Computed values

crystal & space group & case & method & remark & result & measured \\
\hline
AlBN2 & P3m1 & +3% biaxial strain in the (0001) plane & PET-OMat-S (machine-learned potential) & - & volume 8.7 Å³ per atom & - \\
CrOCl & - & sheet, +1.6% in-plane biaxial strain & PBEsol & - & ionization potential 5.67 eV & - \\
rhombohedral Li$_{2}$NbBiO$_{6}$ & R$\bar{3}$ & - & PBEsol & - & lattice constant a 5.209 Å; lattice constant c 14.30 Å; density 6.103 g/cm³; mean distance to the nearest neighbour 1.970 Å; shortest distance from O to its first shell of neighbours 1.952 Å; longest distance from O to its first shell of neighbours 2.106 Å & - \\
tetragonal LiAgIn$_{2}$Te$_{4}$ & I$\bar{4}$ & - & PBEsol & - & mean electron effective mass 0.10 electron masses & - \\
hexagonal VPbS$_{2}$ & P6$_{3}$/mmc & biaxial ε$_{∥}$ = -1%, (11$\bar{2}$0) plane & PET-MAD-S 1.6 (machine-learned potential) & - & volume 19.9 Å³ per atom & - \\
trigonal HfMoN$_{2}$ & P$\bar{3}$m1 & - & PBEsol & doubtful: it includes the strain energy of another functional's geometry & formation energy -1.04 eV per atom & - \\
Ti2GeSi3 & C2 & -4.5% biaxial strain in the (001) plane & PBEsol & - & volume 13.2 Å³ per atom & - \\
tetragonal ordered CoGe$_{0.5}$Si$_{2.5}$Pd & P4mm & - & MACE-MPA-0 (machine-learned potential) & doubtful: it relaxed to a cell whose proportions differ from the given one's by over 8% & formation energy -0.19 eV per atom & - \\
monoclinic MnCo$_{2}$TiF$_{10}$ & P2$_{1}$/c & - & r2SCAN & - & largest spin moment on one atom 4.570 μB & - \\
eta-AuSn$_{4}$ & Ccce & biaxial ε$_{∥}$ = +1.5%, (010) plane & PBEsol & - & volume 25.2 Å³ per atom & unstrained AuSn4 (Aea2): volume = 24.84 Å³/atom (diffraction) \\
T1-phase NaNbO3 & Cmcm & -4.5% biaxial strain in the (001) plane & PET-MAD-S 1.6 (machine-learned potential) & - & volume 11.0 Å³ per atom & unstrained NaNbO3 (Pbcm): volume = 11.92 Å³/atom (diffraction) \\
rhombohedral Ag$_{2}$Mg$_{2}$CO & R3m & - & PBEsol & - & lattice constant a 3.212 Å; lattice constant c 29.93 Å; density 5.447 g/cm³; mean distance to the nearest neighbour 2.217 Å; shortest distance from Mg to its first shell of neighbours 1.907 Å; longest distance from Mg to its first shell of neighbours 2.255 Å & - \\
K2SbNbO6 & Pm & - & PBEsol & doubtful: it relaxed to a cell whose proportions differ from the given one's by over 8% & volume 12.7 Å³ per atom & - \\
akimotoite (MgSiO3) & R-3 & - & HSE06@PBE & - & calculated smallest direct gap 8.082 eV & MgSiO3 (enstatite, Pbca): band gap = 8.8 eV (300 K, normal-incidence specular reflectance) \\
tetragonal ordered BaZr$_{0.5}$Ti$_{0.5}$O$_{3}$ & P4/mmm & biaxial ε$_{∥}$ = -0.8%, (100) plane & PET-OMat-S (machine-learned potential) & - & volume 14.0 Å³ per atom & - \\
KB2C6 & Amm2 & +1.5% uniaxial strain along [010], other dimensions held & PBE & doubtful & energy relative to the unstrained cell 3.289 meV/atom & - \\
AlInN2 & P-6m2 & - & PBE+D3(BJ) & doubtful: the gap is so narrow that the bands may be crossed or inverted & calculated band gap 0.05 eV & Al0.5In0.5N (alloy, wurtzite, P63mc): optical gap = 2.56 eV (film, sputtered on sapphire, degenerate n-type 10^20-10^21 cm-3, Burstein-Moss shifted) \\
rhombohedral ordered In$_{0.5}$Al$_{1.5}$O$_{3}$ & R$\bar{3}$ & - & PBEsol & - & volume 10.5 Å³ per atom & - \\
CdHg4S5 & R3m & - & Stillinger-Weber (force field) & - & volume 25.1 Å³ per atom & - \\
trigonal BaCd$_{2}$Sb$_{2}$ & P$\bar{3}$m1 & - & vdW-DF & - & volume 35.5 Å³ per atom & - \\
hexagonal ordered GaSe$_{0.5}$S$_{0.5}$ & P$\bar{6}$m2 & biaxial ε$_{∥}$ = -1%, (0001) plane & PBE+D3(BJ) & - & energy relative to the unstrained cell 2.017 meV/atom; mean in-plane stress, positive in tension -1.277 GPa & - \\
ZnSnO2 & P4mm & at 2 GPa & PBE+D3(BJ) & - & volume 15.5 Å³ per atom & - \\
Nb2Se5 & I4/mmm & - & LDA & - & formation energy -0.20 eV per atom & - \\
monoclinic In$_{2}$GaP$_{3}$ & Cm & Cm-type ordering & MACE-MPA-0 (machine-learned potential) & - & shear modulus (Hill average) 32.26 GPa; Young's modulus (Hill average) 83.92 GPa; highest zone-centre vibration of the computed cell 339.5 cm⁻¹; energy relative to the Imm2 order 8.713 meV/atom & - \\